1. TiLaNa₂O₄ (space group P2/c): DFT (r2SCAN) volume 13.4 Å³ per atom
2. LaSbSe (space group P4/nmm): hybrid DFT (HSE06) calculated band gap 0.00 eV
3. Co₄KO₈ (space group I4/m), double counting: following, kelvin: 600: PBEsol+DMFT at 600 K magnetic ions' share of the states at the poorer edge of the gap by DMFT, taken as 0 if there is no gap or a wide band sets it 0.0 %
4. LaAsO4 (space group I41/amd): DFT (PBEsol) rise of pressure for each kelvin at fixed volume and 300 K by PBEsol 1.21 MPa/K
5. Mn₂La₂O₃Se₂ (space group I4/mmm): DFT (r2SCAN) shear modulus 45 GPa, Young's modulus 114 GPa
6. Pa₂Ra₄O₉ (space group P2₁/c), spin-restricted: DFT (r2SCAN) formation energy -3.38 eV per atom
7. MgMn2B2 (space group Cmmm): DFT (PBEsol) net magnetic moment 0.00 μB per atom
8. GaPtZr (space group F4̄3m): DFT (r2SCAN) largest atomic moment 0.30 μB, magnetisation 0.19 T, size of the spin polarisation at Fermi level 89 %, lead of parallel spins over the best other order 25.4 meV per magnetic atom
9. Mg4Ni2GeO8 (space group I4/mmm): hybrid DFT (HSE06) volume 9.7 Å³ per atom
10. Li₂Co₂S₃O₁₂ (space group P1): r2SCAN+U net magnetic moment 0.00 μB per atom
11. magnesium orthotitanate (Mg₂TiO₄) (space group Imma): hybrid DFT (HSE06) formation energy -2.99 eV per atom [lab value: Mg2TiO4 (Fd-3m): formation enthalpy -2164 kJ/mol (298 K)]
12. MnAgTe₂ (space group P4/mmm): r2SCAN+rVV10 (remark: the magnetic order is undecided) largest atomic moment 4.43 μB, magnetisation 0.00 T, size of the spin polarisation at Fermi level 0.0 %, lead of parallel spins over the best other order -3.4 meV per magnetic atom
13. rubidium dititanate (Rb₂Ti₂O₅) (space group C2/m): r2SCAN+U formation energy -2.89 eV per atom
14. YLi₃Sb₂ (space group P3̄m1): DFT (r2SCAN) density 4.58 g/cm³, energy above competing phases -15 meV/atom, cohesive energy 3.30 eV/atom
15. SnBaNa₂ (space group P6₃/mmc): r2SCAN+rVV10 density 3.37 g/cm³, energy above competing phases 99 meV/atom, cohesive energy 2.33 eV/atom, states at Fermi level 0.09 per eV per atom
16. MnCuAu (space group Pnma): DFT (r2SCAN) density 11.85 g/cm³, energy above competing phases 47 meV/atom, cohesive energy 3.70 eV/atom, states at Fermi level 0.32 per eV per atom
17. TaCsS₃ (space group P6₃/mmc): r2SCAN+rVV10 bulk modulus 26 GPa
18. TiMnLiI₆ (space group R3): PBEsol+DMFT at 600 K magnetic ions' share of the states at the poorer edge of that gap 85 %
19. La2SBr2 (space group R-3m): hybrid DFT (HSE06) calculated band gap 0.00 eV
20. V₂SI₂ (space group I4mm): r2SCAN+rVV10 largest atomic moment 2.22 μB, magnetisation 0.00 T
21. Ga₂CaAs₂ (space group R3̄m): r2SCAN+rVV10 density 4.83 g/cm³, energy above competing phases -25 meV/atom, cohesive energy 3.65 eV/atom [lab value: Ga2CaAs2 (trigonal): density 4.793 g/cm³ (200 K, calculated from X-ray cell)]
22. Zn₅Os (space group P6₃/mmc): DFT (r2SCAN) net magnetic moment 0.00 μB per atom
23. U₂Ba₄Sb₃S₃ (space group P6̄m2): DFT (r2SCAN) volume 34.5 Å³ per atom
24. RbNi4Si2 (space group R-3m), no spin: DFT (r2SCAN) density 5.35 g/cm³, cohesive energy 4.36 eV/atom, states at Fermi level 0.41 per eV per atom
25. VMnAc₂O₆ (space group C2/m): r2SCAN+U volume 13.0 Å³ per atom
26. SrCuMnF7 (space group C2/c): DFT (r2SCAN) largest atomic moment 3.20 μB, magnetisation 0.24 T, lead of parallel spins over the best other order -38 meV per magnetic atom
27. Be₂FeH₆ (space group P3̄1m): DFT (r2SCAN) volume 6.4 Å³ per atom
28. octasulfur monoxide (S₈O) (space group P1̄): rev-vdW-DF2 volume 24.0 Å³ per atom [lab value: S8O (Pca21): volume 23.66 Å³/atom (diffraction)]
29. PaON (space group F-43m): r2SCAN+rVV10 density 11.09 g/cm³, energy above competing phases 13 meV/atom, cohesive energy 7.90 eV/atom
30. ScNi₂SbO₆ (space group R3): DFT (r2SCAN) density 5.84 g/cm³, energy above competing phases -7 meV/atom, cohesive energy 5.30 eV/atom
31. CoK₂O₃ (space group Cmcm): DFT (r2SCAN) largest atomic moment 2.79 μB, magnetisation 0.00 T, lead of parallel spins over the best other order -336.4 meV per magnetic atom
32. CrO₂Cl₂ (space group P2₁): r2SCAN+rVV10 volume 20.5 Å³ per atom